DFT results

1. Bi₂SbTe₃ (No. 164), -2.4% biaxial strain in the (0001) plane: LDA calculated E_gap 0.00 eV
2. cuprite (Cu₂O), -1.5% uniaxial strain along [111]: HSE calculated E_gap 2.06 eV [measured: unstrained Cu2O (cubic, Pn-3m): band gap = 2.17 eV (298 K)]
3. MnRu2NiAl4 (Cmmm): RPBE calculated E_gap 0.00 eV
4. CrSe₂ (No. 194), +1% biaxial strain in the (0001) plane: GW (G₀W₀@PBE) calculated E_gap 0.75 eV [measured: CrSe2 (1H (trigonal prismatic) monolayer, P63/mmc): band gap = 0.75 eV (monolayer, film, nanostructure, scanning tunneling spectroscopy)]